{"compound": "AgCu3Ni2Sn2", "space_group": "Amm2", "system": "P = 4 GPa", "method": "PBEsol", "density of states within about 0.2 eV of the Fermi energy [states/eV per atom]": 0.446}
{"compound": "ordered Sn0.5Si0.5O2", "space_group": "Pmn2_1", "system": "+1% isotropic strain within the (001) plane", "method": "PBE+D3", "CBM effective mass [mₑ]": 0.27}
{"compound": "Mg2SiO4", "space_group": "Fd-3m", "method": "AM05", "V/N [A^3/atom]": 9.5, "expt.": "volume 9.36 Å³/atom (diffraction)"}
{"compound": "CsCdAs3O6", "space_group": "R3", "method": "r2SCAN+D3(BJ)", "remark": "doubtful", "harmonic average of the effective mass of holes over crystal directions [mₑ]": 1.071}
{"compound": "YGa5N6", "space_group": "P3m1", "method": "PET-MAD-S 1.6 (machine-learned potential)", "lowest zone-center optical phonon frequency (negative if imaginary) [cm⁻¹]": 26.81}
{"compound": "ordered MgSe0.75Te0.25", "space_group": "P3m1", "system": "uniaxial strain ∥ [1-100]: +1.6%", "method": "HSE06@PBE", "calculated band gap [eV]": 2.42}
{"compound": "MgZnSe2", "space_group": "P-4m2", "system": "+1% biaxial strain in the (100) plane, other dimensions held", "method": "PET-MAD-S 1.6 (machine-learned potential)", "remark": "without LO-TO splitting", "maximum zone-center phonon frequency (no LO-TO splitting) [cm⁻¹]": 301}
{"compound": "antifluorite potassium oxide", "space_group": "Fm-3m", "method": "PBE", "ρ [g/cm^3]": 2.293, "avg. NN distance r_NN [Å]": 2.808, "unit-cell edge length a [Å]": 6.486, "average of the 3 shortest interatomic distances from the K site [Å]": 2.808, "expt.": "density 2.3 g/cm³ (cubic), a = 6.436 Å (anti-fluorite, 298 K)"}
{"compound": "V2CoNiSi8", "space_group": "R3m", "system": "+1% isotropic strain within the (0001) plane", "method": "rev-vdW-DF2", "V/N [A^3/atom]": 14.3}
{"compound": "TiPt2NiSi4", "space_group": "Pm", "method": "PET-OMat-S (machine-learned potential)", "formation energy [eV per atom]": -0.53}
{"compound": "Rb4VS4", "space_group": "P-43m", "method": "MACE-MPA-0 (machine-learned potential)", "lowest zone-center optical phonon frequency (negative if imaginary) [cm⁻¹]": 20.89}
{"compound": "ordered K0.4Na0.6F", "space_group": "I4/mmm", "method": "PBE", "remark": "doubtful", "harmonic average of the effective mass of holes over crystal directions [mₑ]": 4.207}
{"compound": "epsilon-iron monosilicide", "system": "+1.6% [111] uniaxial strain, lateral dimensions fixed", "method": "GW (G₀W₀@PBEsol)", "remark": "doubtful: the gap is so narrow that the bands may be crossed or inverted", "calculated min. direct gap [eV]": 0.137, "expt.": "unstrained FeSi (P213): smallest direct gap 0.08 eV (single crystal, 4.2 K, infrared reflectivity and THz spectroscopy)"}
{"compound": "Ti3SiO4", "space_group": "Imm2", "method": "r2SCAN", "density of states within about 0.2 eV of the Fermi energy [states/eV per atom]": 0.362}
{"compound": "Be2Zn3S3Se2", "space_group": "R3m", "method": "WC", "formation energy [eV per atom]": -0.72}
{"compound": "Nb3Ta3PtAl", "space_group": "R3", "method": "r2SCAN", "unit-cell edge length a [Å]": 7.317, "c-axis lattice parameter [Å]": 8.960, "ρ [g/cm^3]": 12.51, "avg. NN distance r_NN [Å]": 2.650, "shortest center-to-vertex distance in the Pt coordination polyhedron [Å]": 2.871, "maximum first-shell bond length around platinum [Å]": 2.906}